Simulation summary

According to DFT-HSE06, Nb2SmK3O8 (space group P-3m1) (remark: 4f levels left out) has a calculated band gap of 5.9 eV.
According to r2SCAN+rVV10, C14H10N2Se (space group C2/c) has a calculated band gap of 2.9 eV.
At the DFT-HSE06 level, VNp2Rb3S6 (space group C2/m) shows a calculated band gap of 1.2 eV.
According to DFT-r2SCAN, RbGd2F7 (space group Cmmm) has a calculated band gap of 6.4 eV.
At the r2SCAN+U level, CoNi2Li3O6 (space group C2/m) shows a calculated band gap of 0.4 eV.
At the DFT-HSE06 level, CuGe3P4 (space group Pmn21) shows a calculated band gap of 0.0 eV.
At the DFT-r2SCAN level, Sn3RuLa5 (space group P63/mcm) shows a calculated band gap of 0.0 eV.
According to DFT-HSE06, Cu2BaSiTe4 (space group I222) has a calculated band gap of 0.6 eV.
According to DFT-HSE06, Bi2YLi3S6 (space group C2/m) has a calculated band gap of 2.6 eV.
At the DFT-HSE06 level, Tb2Co(SO4)2(TeO3)2 (space group P-1) (remark: 4f levels left out) shows a calculated band gap of 4.7 eV.
At the r2SCAN+rVV10 level, C11H11NO4S (space group P-1) shows a calculated band gap of 2.5 eV.
According to DFT-HSE06, EuCs4Br6 (space group R-3c) has a calculated band gap of 3.2 eV.
At the DFT-HSE06 level, TaCuF6 (space group R-3) shows a calculated band gap of 2.8 eV.
According to DFT-HSE06, Pu2NBr3 (space group C2/m) has a calculated band gap of 1.5 eV.
At the DFT-HSE06 level, KRb2SbSe4 (space group I-42m) shows a calculated band gap of 2.5 eV.
When BiRbS2 (R-3m) is measured, the band gap is 1.36 eV (300 K, thermal gap). At the DFT-HSE06 level, BiRbS2 (space group R-3m) shows a calculated band gap of 2.1 eV.